Calculated properties

We ran PET-OMat-S (machine-learned potential) on gamma-TiAl (space group P4/mmm) (at 4 GPa) and found that its volume is 16 Å^3/atom.
We ran DFT-PBEsol on LiMg2Ag3 (space group P-3m1) and found that its volume is 17 Å^3/atom.
When LiBi (space group P4/mmm) is calculated with PET-OMAD-S (machine-learned potential), the volume is 23 Å^3/atom.
When Ta2C (P-3m1) at ambient pressure is measured, the volume is 13.77 Å³/atom (293 K, diffraction). When α-Ta2C (space group P-3m1) (at 3 GPa) is calculated with DFT (LDA), the volume is 13 Å^3/atom.